PBEsol run on LuScS2Br2, neutral Lu monovacancy (V_Lu) in a sheet, periodic cell with 36 atoms (remark: doubtful: the moment doesn't fit the electron count, so bands are partly filled on this k-mesh) finished: total magnetization of the cell = 2 μB, maximum site-projected spin moment = 0.468 μB
r²SCAN run on ordered AlP0.5As0.5 [R-3m], (11-20) facet, 3.6-Å-thick slab finished: calculated electronic band gap = 0.50 eV
PBEsol run on La5YSb6 [C2/m], (010) facet, 13.6-Å-thick slab finished: E_surf = 1.03 J m⁻²
MVS run on CdZn2S2Se [R3m], (11-20) facet, 9.8-Å-thick slab finished: electron affinity (EA) = 3.44 eV
HSE06+D3(BJ) run on ZrTi2SnS8 [P2/m] finished: calculated largest energy gap near the Fermi level = 0.735 eV, calculated HOMO-LUMO gap = 0.735 eV
HSE06+D3 run on ZrSe2 [P-6m2], isolated sheet, 3 layers thick finished: calculated direct gap Eg,dir = 1.803 eV; vs measured: bulk ZrSe2 (P-3m1): smallest direct gap = 1.61 eV
PBEsol run on Y7Co2Te2 [Imm2] finished: V/N = 25.1 Å^3/atom
PBEsol run on SnGe6 [P-1], Al-for-Sn substitution (Al_Sn), 1/4 substitution finished: unit-cell parameter a = 4.047 Å, unit-cell edge length b = 9.182 Å, cell length c = 10.02 Å, mean dopant–neighbour distance over the 4 closest atoms = 2.511 Å, ΔV/V (per-atom volumes) = -1.689 %